At the DFT (LDA) level, CoIrHfSc (F-43m, no. 216) ((110) in-plane biaxial strain of +2%) shows a net spin moment of 0.08 Bohr magnetons per atom.
At the mBEEF level, PdCo<sub>2</sub>SiO<sub>4</sub> (Fmm2, no. 42) ((001) in-plane biaxial strain of -1.5%) shows a net spin moment of 0.75 Bohr magnetons per atom.
At the mBEEF level, MnLaSbO<sub>6</sub> (P312, no. 149) ((0001) in-plane biaxial strain of +1%) shows a net spin moment of 0.33 Bohr magnetons per atom.
According to DFT (r2SCAN), CrCaF<sub>5</sub> (Immm, no. 71) has a net spin moment of 0.00 Bohr magnetons per atom.
According to TM, CoPt7 (Fm-3m) (spins alternating (111) planes) (remark: doubtful) has a net spin moment of 0.00 Bohr magnetons per atom.
According to DFT (r2SCAN), Mn<sub>2</sub>PdCu<sub>3</sub>Fe<sub>6</sub> (P4/mmm, no. 123) has a net spin moment of 2.04 Bohr magnetons per atom.
At the AM05 level, Ni<sub>2</sub>Co<sub>3</sub>Mo<sub>3</sub> (Pmm2, no. 25) (in the Mo<sub>3</sub>Co<sub>3</sub>Pt<sub>2</sub> lattice) shows a net spin moment of 0.54 Bohr magnetons per atom.
According to rSCAN, RbSbV<sub>2</sub>O<sub>6</sub> (I-42m, no. 121) has a net spin moment of 0.20 Bohr magnetons per atom.
At the sX-LDA level, AlGdH<sub>6</sub> (R-3m, no. 166) (in the PrAlH<sub>6</sub> lattice) shows a net spin moment of 0.87 Bohr magnetons per atom.
At the LDA+U+SOC level, a sheet of AmOBr shows a net spin moment of 1.87 Bohr magnetons per atom.
At the DFT (PBEsol) level, Rh<sub>2</sub>SrBa<sub>3</sub>O<sub>9</sub> (P-3m1, no. 164) (at p = 1.5 GPa) shows a net spin moment of 0.27 Bohr magnetons per atom.
At the PBEsol+SOC level, TaMn2In (P4/mmm) (spins alternating (110) planes) shows a net spin moment of 0.00 Bohr magnetons per atom.
At the hybrid DFT (HSE06) level, Cu<sub>2</sub>PtMn (P4/mmm, no. 123) shows a net spin moment of 1.19 Bohr magnetons per atom.
According to DFT (r2SCAN), Ni<sub>3</sub>CoRu<sub>6</sub> (P4mm, no. 99) (remark: doubtful) has a net spin moment of 0.46 Bohr magnetons per atom.
According to hybrid DFT (HSE06), Mn<sub>3</sub>AsCl<sub>2</sub>Br (Pm, no. 6) ((010) in-plane biaxial strain of -1%) has a net spin moment of 2.14 Bohr magnetons per atom.
At the DFT (PBEsol) level, FeCaGe<sub>2</sub> (Cmcm, no. 63) shows a net spin moment of 0.00 Bohr magnetons per atom.
At the DFT (PBEsol) level, Rh2O3(II)-type Fe<sub>2</sub>O<sub>3</sub> (Pbcn, no. 60) ((100) in-plane biaxial strain of -0.75%) shows a net spin moment of 0.40 Bohr magnetons per atom. In the lab, unstrained Fe2O3 (γ (maghemite)) shows a saturation moment per atom of 0.478 μB.
At the HISS level, W<sub>4</sub>VS<sub>6</sub>Se<sub>4</sub> (P3m1, no. 156) shows a net spin moment of 0.11 Bohr magnetons per atom.
According to hybrid DFT (HSE06), L10 PtCo (uniaxially strained by +1% along [001], zero transverse strain) has a net spin moment of 1.26 Bohr magnetons per atom. Experimentally, unstrained PtCo (P4/mmm) has a net moment of 1.2 μB/atom.
According to DFT (PBEsol), Pb3NiN2O (P4/mmm) has a net spin moment of 0.08 Bohr magnetons per atom.
At the vdW-DF2 level, Al<sub>2</sub>Fe<sub>3</sub>Mn (Cmmm, no. 65) (at p = 8 GPa) shows a net spin moment of 0.23 Bohr magnetons per atom.
According to MS-B86bl, Co4AgNi (P-6m2) has a net spin moment of 1.28 Bohr magnetons per atom.
At the DFT (PBEsol) level, Fe<sub>2</sub>CsAs<sub>2</sub> (I4/mmm, no. 139) shows a net spin moment of 0.31 Bohr magnetons per atom.
At the DFT (LDA) level, FeMo<sub>5</sub> (C2/m, no. 12) shows a net spin moment of 0.41 Bohr magnetons per atom.
According to vdW-DF2, CoCd2 (Fddd) has a net spin moment of 0.34 Bohr magnetons per atom.
At the DFT (PBEsol) level, L12 GaFe<sub>3</sub> (Pm-3m, no. 221) shows a net spin moment of 1.71 Bohr magnetons per atom.
At the BEEF-vdW level, hematophanite (Fe<sub>3</sub>Pb<sub>4</sub>O<sub>8</sub>Cl) (at p = 3 GPa) shows a net spin moment of 0.72 Bohr magnetons per atom.
At the DFT (LDA) level, MgFeIr (Imma) (spins up-down-up-down) shows a net spin moment of 0.00 Bohr magnetons per atom.
According to hybrid DFT (HSE06), MoGd<sub>2</sub>O<sub>2</sub> (I4/mmm, no. 139) (in the Gd<sub>2</sub>BiO<sub>2</sub> lattice) has a net spin moment of 3.61 Bohr magnetons per atom.
According to DFT (r2SCAN), AlMn<sub>3</sub>Ta<sub>2</sub> (Cmmm, no. 65) ((001) in-plane biaxial strain of +1.2%) has a net spin moment of 0.31 Bohr magnetons per atom.
At the DFT (PBEsol) level, CoCeSi (P4/nmm, no. 129) (-0.75% strain applied along the [001] axis) shows a net spin moment of 0.40 Bohr magnetons per atom.
According to DFT (r2SCAN), InPu<sub>2</sub>Si (P4/mmm, no. 123) (remark: not the ground state) has a net spin moment of 0.00 Bohr magnetons per atom.